Q: What does rVV10 give for C<sub>8</sub>H<sub>24</sub>N<sub>6</sub>NiO<sub>4</sub> (space group P-1, no. 2)?
A: The mean atomic volume is 8.0 Å3/atom.
When it is measured, the volume is 8.43 Å³/atom (296 K, diffraction).

Task: estimate the DFT-HSE06 result for KYHfTiO6 (space group F-43m) (at 8 GPa).
Answer: mean atomic volume 12.0 Å3/atom

Task: estimate the DFT-PBEsol result for Au<sub>2</sub>SbSe (space group R-3m, no. 166).
Answer: lowest q = 0 optical phonon frequency ν<sub>opt</sub> (minus sign if imaginary) 39.58 cm-1

Task: estimate the DFT-HSE06 result for rutile-type O<sub>2</sub>Zr.
Answer: theoretical smallest direct gap 5.284 eV and total-energy difference E − E_Pbcn 15.43 meV per atom
Measurements on O2Zr (monoclinic, P21/c) find a smallest direct gap of 5.3 eV (electron energy loss spectroscopy).

Q: What does DFT-HSE06 give for Ge<sub>2</sub>La<sub>4</sub>SSe (space group Cmmm, no. 65)?
A: The lowest q = 0 optical phonon frequency ν<sub>opt</sub> (minus sign if imaginary) is 79.56 cm-1.

Task: estimate the PBE0 result for GeSe2 (space group P21/c) (on the lattice of SiSe2).
Answer: theoretical VBM–CBM gap 3.11 eV
When unstrained GeSe2 (amorphous) is measured, the optical gap is 2.25 eV.

Task: estimate the r2SCAN+rVV10 result for Mo<sub>3</sub>Ti (space group Fm-3m, no. 225) (+2% biaxial strain in the (111) plane).
Answer: N(E) within ~0.2 eV of E<sub>F</sub> 0.789 states/eV per atom and average band velocity magnitude at E<sub>F</sub> 5.619 10⁵ m/s

Task: estimate the B1WC result for Ga<sub>2</sub>In<sub>2</sub>S<sub>5</sub>Se (space group C2, no. 5).
Answer: theoretical VBM–CBM gap 0.89 eV

Task: estimate the DFT (LDA) result for CrHf<sub>8</sub> (space group I4/mmm, no. 139).
Answer: theoretical VBM–CBM gap 0.00 eV

Q: What does DFT-r2SCAN give for O<sub>6</sub>SnSrZr<sub>2</sub> (space group R3, no. 146) (remark: doubtful: two programs disagree under PBEsol)?
A: The average electron effective mass is 2.10 mₑ.

Task: estimate the DFT-PBEsol result for VPdAu (space group Pmmm) (+1% uniaxial strain along [001]).
Answer: N(E) within ~0.2 eV of E<sub>F</sub> 0.764 states/eV per atom, total energy per atom referenced to zero strain 0.968 meV per atom and uniaxial normal stress (compression negative) 2.150 GPa

Q: What does r2SCAN+SOC give for Nb<sub>11</sub>W (space group Immm, no. 71)?
A: The theoretical VBM–CBM gap is 0.00 eV.

Q: What does rev-vdW-DF2 give for 1T-Se<sub>2</sub>Ti (-0.75% uniaxial strain along [11-20])?
A: The N(E) within ~0.2 eV of E<sub>F</sub> is 0.335 states/eV per atom, the average band velocity magnitude at E<sub>F</sub> is 3.821 10⁵ m/s, the total energy per atom referenced to zero strain is 0.453 meV per atom and the uniaxial normal stress (compression negative) is -0.753 GPa.

Q: What does DFT-r2SCAN give for Mn<sub>3</sub>TiV<sub>6</sub>Zr<sub>2</sub> (space group Immm, no. 71) (+1% uniaxial strain along [001], other dimensions held)?
A: The average distance from each atom to its closest neighbor is 2.531 Å, the minimum first-shell distance around V is 2.445 Å and the longest V–X distance (X = first-shell neighbor) is 3.179 Å.

Task: estimate the sX-LDA result for As<sub>3</sub>Be<sub>4</sub>Cs (space group P4/mmm, no. 123).
Answer: theoretical smallest direct gap 1.066 eV

Task: estimate the DFT-r2SCAN result for Ge<sub>3</sub>S<sub>2</sub>Se<sub>3</sub>Sn<sub>2</sub> (space group R3m, no. 160).
Answer: mean atomic volume 24.5 Å3/atom

Q: What does LC-ωPBE give for As<sub>2</sub>CuO<sub>6</sub> (space group P-1, no. 2)?
A: The total magnetic moment per atom is 0.11 μ_B/atom.

Task: estimate the PET-OMat-S (machine-learned potential) result for Mg<sub>2</sub>Mn<sub>2</sub>S<sub>3</sub>Se (space group R3m, no. 160) (remark: not the ground state).
Answer: mean atomic volume 23.5 Å3/atom

Task: estimate the DFT (LDA) result for AuCo<sub>2</sub>Sn<sub>2</sub> (space group Pmma, no. 51) (remark: doubtful).
Answer: E<sub>f</sub> -0.10 eV per atom

Task: estimate the DFT (LDA) result for Al<sub>5</sub>Co<sub>4</sub>Ru (space group Cmmm, no. 65) (remark: doubtful: it includes the strain energy of another functional's geometry).
Answer: E<sub>f</sub> -0.66 eV per atom

Q: What does OFR2 give for La<sub>2</sub>NaO<sub>4</sub>Rb (space group P-6m2, no. 187)?
A: The average electron effective mass is 0.51 mₑ.

Task: estimate the HSE06+D3 result for C<sub>12</sub>H<sub>6</sub>N<sub>2</sub>O<sub>2</sub>S (space group P2<sub>1</sub>/c, no. 14).
Answer: a 4.544 Å, unit cell dimension b 20.82 Å, c-axis length 11.54 Å, crystallographic density D<sub>x</sub> 1.581 g/cm^3, average distance from each atom to its closest neighbor 1.216 Å and β (conventional cell) 111.3 deg
In experiments on it, a = 4.43 Å (single crystal, 120 K, single-crystal X-ray diffraction, on the paper's own axes).

Task: estimate the B1WC result for Rb3FeH6 (space group Fm-3m).
Answer: maximum local spin moment 1.162 μ_B

Q: What does DFT-HSE06 give for Cl<sub>2</sub>OZn<sub>2</sub> (space group Fddd, no. 70) (+0.5% uniaxial strain along [001])?
A: The theoretical VBM–CBM gap is 3.90 eV.

Q: What does DFT-r2SCAN give for HfO<sub>5</sub>W (space group C2/m, no. 12) (-0.5% uniaxial strain along [001]) (remark: doubtful)?
A: The directionally averaged hole effective mass (harmonic mean) is 2.228 mₑ.

Q: What does DFT-HSE06 give for monoclinic CuAgSiSSe2 (space group P2_1)?
A: The threshold energy for strong absorption (10 per micrometer) is 2.866 eV, the reflectance at 589 nm is 22.43 %, the refractive index at 589 nm is 2.800, the Im(ñ) at 589 nm is 0.001, the refractive index at 193 nm is 2.385 and the Im(ñ) at 193 nm is 1.449.

Q: What does DFT-r2SCAN give for S<sub>3</sub>Zr<sub>2</sub> (space group C2/m, no. 12) (-2.25% uniaxial strain along [100])?
A: The longest Zr–X distance (X = first-shell neighbor) is 2.633 Å and the average lateral strain is 0.613 %.

Task: estimate the mBEEF result for Hg<sub>3</sub>Lu<sub>2</sub>Y (space group P4/mmm, no. 123) (remark: doubtful: it includes the strain energy of another functional's geometry).
Answer: E<sub>f</sub> -0.62 eV per atom

Task: estimate the DFT-HSE06 result for NbSiV<sub>2</sub> (space group Ama2, no. 40).
Answer: E<sub>f</sub> -0.46 eV per atom

Q: What does DFT-PBEsol give for Co<sub>4</sub>CuIn (space group F-43m, no. 216) (spins tetrahedral)?
A: The total magnetic moment per atom is 0.00 μ_B/atom.

Task: estimate the DFT-PBEsol result for BiLaO<sub>4</sub> (space group C2/c, no. 15) (+0.5% uniaxial strain along [010]).
Answer: total energy per atom referenced to zero strain 0.093 meV per atom and uniaxial normal stress (compression negative) 0.611 GPa

Task: estimate the LAK result for CuInSi2O6 (space group R3) (+0.5% biaxial strain in the (0001) plane).
Answer: theoretical VBM–CBM gap 0.78 eV